Calculated properties

DFT-r2SCAN gives cubic antiperovskite Ba3NAs (+1% strain applied along the [111] axis) a lattice parameter a of 5.422 Å, a calculated density of 5.220 g/cm3, a nearest-neighbor distance averaged over all atoms of 2.932 Å, a shortest center-to-vertex distance in the As coordination polyhedron of 3.818 Å, a longest As–X distance (X = first-shell neighbor) of 3.850 Å and an average strain perpendicular to the loading direction of -0.256 %.

DFT-PBE gives tetragonal NaEuTl2 (P4/mmm, tetragonal) a lattice parameter a of 3.905 Å, a c of 7.763 Å, a calculated density of 8.188 g/cm3 and a nearest-neighbor distance averaged over all atoms of 3.333 Å.

DFT-PBEsol predicts that rhombohedral ordered In0.4Ga0.6N (R3m, rhombohedral) ((0001) in-plane biaxial strain of -3.6%) has a lattice parameter a of 3.194 Å, a c of 41.76 Å, a calculated density of 6.872 g/cm3, a nearest-neighbor distance averaged over all atoms of 1.972 Å, a shortest center-to-vertex distance in the Ga coordination polyhedron of 1.904 Å and a longest Ga–X distance (X = first-shell neighbor) of 1.960 Å.

DFT-PBE predicts that cubic Lu2CaS4 (Fd-3m, cubic) has a lattice parameter a of 11.33 Å, a calculated density of 4.737 g/cm3 and a nearest-neighbor distance averaged over all atoms of 2.696 Å. Experimentally, Lu2CaS4 (orthorhombic, Pnma) has a density of 5.41 g/cm³.

DFT (LDA) predicts that cubic Co (Fm-3m, cubic) has a lattice parameter a of 3.421 Å, a calculated density of 9.775 g/cm3 and a nearest-neighbor distance averaged over all atoms of 2.419 Å. In the lab, it shows a = 3.544 Å (αCo (fcc)) and a density of 8.8 g/cm³ (fcc, 298 K).

DFT-r2SCAN gives monoclinic Sn2Ge2SeTe3 (Cm, monoclinic) (-1.5% strain applied along the [001] axis) a lattice parameter a of 14.41 Å, a b lattice parameter of 4.283 Å, a c of 7.718 Å, a calculated density of 6.016 g/cm3, a nearest-neighbor distance averaged over all atoms of 2.836 Å and a shortest center-to-vertex distance in the Ge coordination polyhedron of 2.825 Å.

DFT-PBEsol predicts that orthorhombic TaMnFe (Amm2, orthorhombic) (-2% strain applied along the [100] axis) has a lattice parameter a of 7.672 Å, a b lattice parameter of 4.739 Å, a c of 8.167 Å, a calculated density of 13.05 g/cm3, a nearest-neighbor distance averaged over all atoms of 2.447 Å and a shortest center-to-vertex distance in the Mn coordination polyhedron of 2.276 Å.

DFT-PBE predicts that orthorhombic LiH2OCl (Cmcm, orthorhombic) ((100) in-plane biaxial strain of +1.5%) has a lattice parameter a of 7.635 Å, a b lattice parameter of 7.928 Å, a c of 7.765 Å, a calculated density of 1.707 g/cm3, a nearest-neighbor distance averaged over all atoms of 1.452 Å and a shortest center-to-vertex distance in the Li coordination polyhedron of 2.045 Å. In experiments on LiH2OCl (Cmcm), a = 7.626, b = 7.711, c = 7.659 Å (173 K, diffraction, on the paper's own axes). In experiments on unstrained LiH2OCl (tetragonal), the density is 1.78 g/cm³.